DFT results

crystal	symmetry	case	method	remark	result	experiment
Ni6BSi2	P-62m	-	PBEsol	-	calculated energy gap 0.00 eV	-
CsPt₂Se₃	R3̄m, #166	under biaxial strain of +1% in the (0001) plane	LDA	-	atomic volume 27.2 Å^3/atom	-
LiGaF4	R-3m	-	r2SCAN	-	effective mass of electrons 0.60 m_0	-
Mg₂SSe	P3m1, #156	-	PBE	without LO-TO splitting	maximum zone-center phonon frequency (no LO-TO splitting) 323 cm⁻¹	-
VWS₃Se	P3m1, #156	-	PBE+D3(BJ)	-	crystal density 6.484 g cm⁻³; avg. NN distance rNN 2.397 Å; lattice parameter a 3.182 Å; c lattice constant 11.97 Å; ⟨d⟩ from the V site to its 6 NNs 2.352 Å	-
Fe₆PdNi	P4/mmm, #123	under biaxial strain of -1.5% in the (001) plane	PBEsol	-	lattice parameter a 3.831 Å; c lattice constant 6.393 Å; crystal density 8.852 g cm⁻³; avg. NN distance rNN 2.468 Å; shortest Pd–neighbor distance in the first coordination shell 2.551 Å; first-shell Pd bond distance (max.) 3.197 Å	-
GaAl₃N₄	P4̄m2, #115	under biaxial strain of -3.6% in the (110) plane	PBEsol+D3(BJ)	doubtful	harmonic average of the effective mass of holes over crystal directions 0.954 m_0	-
HfNbTi₂O₈	Cmmm, #65	-	HSE06	-	net magnetic moment μ 0.08 Bohr magnetons per atom	-
In4P2AsSb	P-4m2	-1.5% biaxial strain in the (001) plane	PBE+D3(BJ)	-	ΔE vs. the undeformed cell 3.018 meV atom⁻¹; average in-plane normal stress (+ tensile, − compressive) -1.142 GPa	-
Co₂ZrV₂	I4/mmm, #139	-	PET-OMat-S (machine-learned potential)	-	frequency of the lowest Γ-point optical mode (negative values denote imaginary frequencies) 118.3 cm⁻¹	-
Ag₃Sb	Pmm2, #25	-2% axial strain in the [001] direction	LDA	-	N(E) within ~0.2 eV of EF 0.297 states/eV per atom; mean magnitude of the group velocity on the Fermi surface 9.186 10⁵ m/s	-
Sc₂CuO₃S	P6̄m2, #187	-	LDA+U	-	N(E) within ~0.2 eV of EF 0.272 states/eV per atom	-
Ga₂PAs	Pmn2₁, #31	+2.4% uniaxial deformation along [010], cell otherwise fixed	PBEsol	-	calculated energy gap 0.78 eV	unstrained Ga2PAs (alloy, F-43m): band gap 2.0 eV (300 K)
SnSiO₄	Cmmm, #65	-	GW (G0W0 from PBEsol)	-	calculated energy gap 4.17 eV	-
Ca₂AuAs	Fm3̄m, #225	-	r2SCAN	without LO-TO splitting	maximum zone-center phonon frequency (no LO-TO splitting) 190 cm⁻¹	-
InBr	Cmcm	+2% uniaxial strain along [100]	LDA	-	atomic volume 28.5 Å^3/atom	unstrained InBr (Cmcm): volume 32.67 Å³/atom (diffraction)